DFT results

Task: estimate the PBEsol result for ordered Sn$_{0.75}$Ge$_{0.75}$Si$_{1.5}$N$_4$ in P1, #1 ((010) plane strained biaxially by -2.25%) (remark: doubtful).
Answer: direction-averaged hole mass m$_h$ (harmonic mean) 1.509 mₑ

Task: estimate the r2SCAN result for Ca2ZrTiO6 in P4/mmm (remark: doubtful).
Answer: direction-averaged hole mass m$_h$ (harmonic mean) 1.494 mₑ

Task: estimate the rSCAN result for LaScO3 in P3m1.
Answer: direction-averaged hole mass m$_h$ (harmonic mean) 1.914 mₑ

Q: What does LDA give for pretulite (scandium orthophosphate) ((001) plane strained biaxially by +0.5%)?
A: The direction-averaged hole mass m$_h$ (harmonic mean) is 2.215 mₑ, the energy relative to the unstrained structure is 0.494 meV per atom and the average in-plane stress (tensile positive) is 1.564 GPa.

Task: estimate the LAK result for Ca3AsSb in Pmm2 (+2% biaxial strain in the (001) plane, other dimensions held) (remark: doubtful).
Answer: direction-averaged hole mass m$_h$ (harmonic mean) 1.774 mₑ

Task: estimate the PBE result for Ge$_2$HfN$_4$ in Pm, #6 (remark: doubtful).
Answer: direction-averaged hole mass m$_h$ (harmonic mean) 1.363 mₑ

Task: estimate the r2SCAN result for wurtzite zinc sulphide.
Answer: direction-averaged hole mass m$_h$ (harmonic mean) 0.475 mₑ
As measured, it has a hole mass of 1.4 m_e (along c, top).

Task: estimate the PBE result for cubic perovskite lead metastannate in Pm$\bar{3}$m, #221 (remark: doubtful).
Answer: direction-averaged hole mass m$_h$ (harmonic mean) 1.479 mₑ

Q: What does PBE give for WMoS3Se in Cm (+0.75% biaxial strain in the (100) plane)?
A: The direction-averaged hole mass m$_h$ (harmonic mean) is 0.748 mₑ.

Q: What does PBE give for HfSi3O8 in P2/m?
A: The direction-averaged hole mass m$_h$ (harmonic mean) is 1.654 mₑ.

Task: estimate the PBE result for Zn$_2$CdTe$_3$ in P6$_3$mc, #186.
Answer: direction-averaged hole mass m$_h$ (harmonic mean) 0.177 mₑ

Task: estimate the vdW-DF-C09 result for ordered AlP$_{0.6}$As$_{0.4}$ in R3m, #160 (keeping the Ga$_5$P$_3$As$_2$ lattice).
Answer: direction-averaged hole mass m$_h$ (harmonic mean) 0.353 mₑ

Task: estimate the PBE result for Zr$_2$N$_2$O in Cc, #9 (keeping the Ti$_2$N$_2$O lattice) (remark: doubtful).
Answer: direction-averaged hole mass m$_h$ (harmonic mean) 1.019 mₑ

Q: What does GLLB-SC give for a 2D sheet of tin monoselenide (remark: doubtful)?
A: The direction-averaged hole mass m$_h$ (harmonic mean) is 0.111 mₑ.

Q: What does GFN1-xTB (tight binding) give for 3R-WS2 in R3m (-2.4% biaxial strain in the (0001) plane)?
A: The direction-averaged hole mass m$_h$ (harmonic mean) is 0.715 mₑ, the energy relative to the unstrained structure is 15.44 meV per atom and the average in-plane stress (tensile positive) is -6.349 GPa.
As measured, WS2 (single layer, P63/mmc) has a hole mass of 0.4 m_e (monolayer, film, 110 K, ARPES).

Task: estimate the r2SCAN result for ordered Ge$_{0.5}$Si$_{2.5}$N$_4$ in I$\bar{4}$, #82 ((110) plane strained biaxially by +2%) (remark: doubtful).
Answer: direction-averaged hole mass m$_h$ (harmonic mean) 1.342 mₑ and energy relative to the unstrained structure 13.17 meV per atom

Q: What does PBE give for hawleyite (cadmium sulphide) (P = 2 GPa)?
A: The direction-averaged hole mass m$_h$ (harmonic mean) is 0.295 mₑ.
In the lab, CdS (phase not stated) at ambient pressure shows a hole mass of 0.8 m_e (weighted average).

Task: estimate the revPBE result for YAl<sub>4</sub>BN<sub>6</sub> in P3m1 (at 3 GPa) (remark: doubtful).
Answer: direction-averaged hole mass m$_h$ (harmonic mean) 1.051 mₑ

Q: What does r2SCAN give for ordered Ba$_{0.5}$Sr$_{0.5}$ZrO$_3$ in R3m, #160 (remark: doubtful)?
A: The direction-averaged hole mass m$_h$ (harmonic mean) is 1.323 mₑ.

Task: estimate the r2SCAN result for In$_2$ScYN$_4$ in Cm, #8 (under +4.5% shear between [001] and [010]) (remark: doubtful).
Answer: direction-averaged hole mass m$_h$ (harmonic mean) 0.574 mₑ

Q: What does PBEsol give for SnGe3O8 in Immm (+0.8% uniaxial strain along [010])?
A: The direction-averaged hole mass m$_h$ (harmonic mean) is 1.325 mₑ, the energy relative to the unstrained structure is 0.607 meV per atom and the stress along the uniaxial loading direction (positive for tension) is 2.849 GPa.

Q: What does LDA give for ordered In$_{0.5}$Ga$_{0.5}$AlO$_3$ in R3, #146 (remark: doubtful)?
A: The direction-averaged hole mass m$_h$ (harmonic mean) is 2.027 mₑ.

Task: estimate the PBE+D3(BJ) result for CdGaInO$_4$ in R3m, #160 (under +6.75% shear between [1$\bar{1}$00] and [11$\bar{2}$0]).
Answer: direction-averaged hole mass m$_h$ (harmonic mean) 0.884 mₑ, energy relative to the unstrained structure 7.357 meV per atom and shear component of the stress tensor 2.649 GPa

Q: What does PBE give for Hf$_3$La$_4$O$_{12}$ in R$\bar{3}$, #148 (keeping the La$_4$Ti$_3$O$_{12}$ lattice)?
A: The direction-averaged hole mass m$_h$ (harmonic mean) is 2.271 mₑ.